compound; symmetry; case; measured; method; result
Ta2Al3; Cmcm; at 10 GPa; -; r2SCAN; "unit-cell edge length a 2.775 Å; b-axis lattice constant 25.36 Å; cell parameter along the c axis 4.362 Å; volumetric mass density 9.583 g cm⁻³; mean nearest-neighbour distance 2.597 Å; minimum distance from Ta to its nearest neighbors 2.687 Å"
monoclinic lead cadmium tin telluride (Pb₂CdSnTe₄); P2/m; -; -; r2SCAN; "unit-cell edge length a 7.781 Å; b-axis lattice constant 4.512 Å; cell parameter along the c axis 7.843 Å; volumetric mass density 7.393 g cm⁻³; mean nearest-neighbour distance 3.145 Å; interaxial angle β in the conventional cell 109.4 degrees"
MoPt; Pmma; +1% uniaxial strain along [100]; "MoPt (Pmma): a = 4.475, b = 2.729, c = 4.914 Å (on the paper's own axes); unstrained MoPt (phase not stated): density 15.7 g/cm³ (approximate)"; r2SCAN; "unit-cell edge length a 4.520 Å; b-axis lattice constant 2.724 Å; cell parameter along the c axis 4.940 Å; volumetric mass density 15.89 g cm⁻³; mean nearest-neighbour distance 2.724 Å; minimum distance from Pt to its nearest neighbors 2.724 Å"
monoclinic antimony pentachloride (SbCl₅); P2₁/c; at 2 GPa; -; r2SCAN+D3(BJ); "unit-cell edge length a 9.243 Å; b-axis lattice constant 11.33 Å; cell parameter along the c axis 11.77 Å; volumetric mass density 3.397 g cm⁻³; mean nearest-neighbour distance 2.358 Å; minimum distance from Cl to its nearest neighbors 2.308 Å"